First-principles data

H5K2Sc (P4/mmm), keeping the K2AlH5 lattice by r2SCAN => lowest optical phonon at the zone centre (negative if imaginary) -360.9 cm⁻¹, mean electronic relative permittivity 2.987, long-wavelength refractive index (mean over directions) 1.728, birefringence (extraordinary less ordinary index) 0.125
ZnAs (zinc monoarsenide) (P-1), keeping the ZnP lattice by PBEsol => density of states within about 0.2 eV of the Fermi level 0.062 states/eV per atom
inverse Heusler CoFe2Si (F-43m), +1.5% biaxial strain parallel to (001) by SCAN+rVV10 => net magnetic moment 1.3 μB/atom; vs lab value: unstrained CoFe2Si (F-43m): saturation moment per atom = 1.3 μB (polycrystal, 1.8 K, SQUID magnetometry)
CoMoTa2 (P4/mmm) by r²SCAN+rVV10 => volume 15 Å³/atom
InN5Sc4 (I4/m) by PBEsol => mean electron effective mass 0.55 m_e
Al2CaGaSi (I4mm), keeping the BaAl2GaSi lattice by PBEsol => mean distance to the nearest neighbour 2.744 Å, mean distance from the Ca site to its 16 nearest neighbours 3.440 Å
AlNaPo2 (I4/mcm) by PBEsol (remark: doubtful) => hole mass (harmonic mean over directions) 0.373 m_e
CoSn2 (cobalt distannide) (I4/mcm), +1.2% strain applied along the [100] axis by r²SCAN+SOC => volume 18 Å³/atom; vs lab value: unstrained CoSn2 (I4/mcm): volume = 18.42 Å³/atom (diffraction)
AlCuGaNi (F-43m) by HSE12s => calculated band gap 0.0 eV
B19′ PdTi by HSE06 => density of states within about 0.2 eV of the Fermi level 0.770 states/eV per atom, mean Fermi velocity 3.865 10⁵ m/s
stannite-type CdCu2SnTe4, -1.6% strain applied along the [001] axis by LDA => volume 28 Å³/atom
In2Na2SeTe3 (C2) by PET-OMat-S (machine-learned potential) (remark: without LO-TO splitting) => highest zone-center phonon frequency 186 cm-1
AsLi3SSe3 (Cm) by HSE06 => lowest optical phonon at the zone centre (negative if imaginary) 63.81 cm⁻¹
CuRu4Ta3 (Pmmm), +1.5% strain applied along the [001] axis by PBEsol => volume 15 Å³/atom
Bi2Ge2Se5 (R3m) by rev-vdW-DF2 => shear modulus (Hill average) 12.80 GPa, Young's modulus (Hill average) 34.13 GPa, elastic constant C11 67.04 GPa, elastic constant C12 28.44 GPa, elastic constant C13 20.55 GPa, elastic constant C33 43.45 GPa
MoNb2Ru9 (P-3m1) by r2SCAN => lowest optical phonon at the zone centre (negative if imaginary) 99.58 cm⁻¹